Calculated properties

| compound | symmetry | system | observed | theory | theoretical bandgap [eV] |
|---|---|---|---|---|---|
| AlTaNi2 | P4/mmm, No. 123 | - | AlTaNi2 (Heusler, Fm-3m): band gap 0 eV (a metal, no gap) | AM05 | 0.00 |
| WPtNi4Si6 | P4mm | - | - | r2SCAN meta-GGA | 0.00 |
| Se | P-1 | at 1 GPa | Se (P3121) at ambient pressure: band gap 1.85 eV | HSE12 | 1.86 |
| Sr2ScIn3O8 | R-3m, No. 166 | with the lattice vectors of Sr2In3GaO8 | - | HSE06 hybrid DFT | 3.71 |